[MACE-MPA-0 (machine-learned potential)] CsKNa2Te2 in No. 119: K0 = 16 GPa
[MACE-MPA-0 (machine-learned potential)] YLuIn2Al4 in No. 123: K0 = 64 GPa
[PET-OMat-S (machine-learned potential)] AgCrTe2 in R-3m: K0 = 44 GPa
[r2SCAN meta-GGA] V5CuFe4 in No. 123 (remark: doubtful: it relaxed to a cell whose proportions differ from the given one's by over 8%): K0 = 115 GPa
[r2SCAN meta-GGA] V3Hf2Ta3C8 in No. 10: K0 = 300 GPa
[PET-MAD-S 1.6 (machine-learned potential)] TiZnPt10P2 in No. 139: K0 = 205 GPa
[r2SCAN meta-GGA] W4Mo3 in No. 166: K0 = 300 GPa
[PET-OMAD-S (machine-learned potential)] Re2GaC in No. 12: K0 = 251 GPa
[HSE06 hybrid DFT] Y2TeS in No. 160: K0 = 80 GPa
[DFT (PBEsol)] dimolybdenum nitride in No. 162: K0 = 323 GPa; vs measured: Mo2N (phase not stated): bulk modulus = 301 GPa
[PET-OMat-S (machine-learned potential)] Mo4Re in No. 87: K0 = 262 GPa
[DFT (PBEsol)] B3AlNP3 in No. 38: K0 = 162 GPa
[HSE06 hybrid DFT] Au5Pd in P4/mmm: K0 = 150 GPa
[r2SCAN+rVV10] MgSe in P63/mmc: K0 = 55 GPa; vs measured: MgSe (Fm-3m): bulk modulus = 62.8 GPa (powder, energy-dispersive X-ray diffraction under pressure)
[HSE06 hybrid DFT] FePtAl2 in No. 123: K0 = 206 GPa
[r2SCAN meta-GGA] TiTaWCo in No. 216: K0 = 219 GPa
[MACE-MPA-0+D3(BJ) (machine-learned potential)] Sb6S2Te7 in C2/m: K0 = 35 GPa
[PET-OMat-S (machine-learned potential)] V3GaC in No. 221, lattice parameters set to Ti3GaC values: K0 = 124 GPa
[r2SCAN meta-GGA] Ag3PSe4 in No. 215: K0 = 51 GPa
[PET-OMat-S (machine-learned potential)] MgZn3Se3Te in No. 38: K0 = 49 GPa
[r2SCAN meta-GGA] Cs4Au2PAs in No. 38: K0 = 19 GPa
[PET-OMat-S (machine-learned potential)] Ti2Ir5Mn in No. 38: K0 = 210 GPa
[r2SCAN meta-GGA] MgY2HfO6 in R-3: K0 = 120 GPa
[DFT (PBEsol)] Ag4PbBi in F-43m: K0 = 84 GPa